First-principles data

PBE0 gives rhombohedral ordered Cd0.5Zn0.5S0.5Se0.5 (R3m) (-3% [0001] uniaxial strain) a calculated lowest direct bandgap of 2.445 eV. In experiments on Cd0.5Zn0.5S0.5Se0.5 (wurtzite, P63mc), the band gap is 2.43 eV (film, 300 K, optical transmission).
r2SCAN+D3(BJ) gives monoclinic BiRhI6 (C2) (uniaxial [100] strain of -2.25%, laterally clamped) a softest optical mode frequency at q = 0 (negative if unstable) of 20.87 cm^-1.
SOGGA predicts that BaRhAsO6 (P312) has a highest spin moment of any atom of 0.990 μ_B.
evGW0@r2SCAN gives rhombohedral NaIrSe2 (R3m) a calculated E_gap of 1.3 eV.
PET-OMat-S (machine-learned potential) gives Mg2CdHgZn2Te6 (P2) (-1.2% biaxial strain in the (001) plane) (remark: without LO-TO splitting) a highest phonon wavenumber at q = 0 (without LO–TO splitting) of 265 cm^-1.
PBEsol gives orthorhombic WRuCoPt (Pmmm) an E_f of -0.1 eV per atom.
HSE06+D3(BJ) gives trigonal ordered TiS1.25Te0.75 (P3m1) (-1.2% [11-20] uniaxial strain) a calculated E_gap of 0.0 eV.
PBEsol gives rhombohedral LiCN (R3m) an E_f of -0.2 eV per atom. In experiments on LiCN (Pnma), the formation enthalpy is -121 kJ/mol.
PBEsol predicts that hexagonal Au3Sn (P63/mmc) has an electronic DOS in a window of about ±0.2 eV centered on the Fermi energy of 0.300 states/eV per atom.
HSE06+D3(BJ) gives trigonal ScGeTe3 (P-31m) a calculated E_gap of 0.8 eV.
PBEsol+SOC predicts that Li2CuNi5 (I4/mmm) has a magnetization M of 0.2 Bohr magnetons per atom.
DD-RSH-CAM predicts that rhombohedral RbK2Ag3Sb2 (R-3m) has a calculated E_gap of 1.9 eV.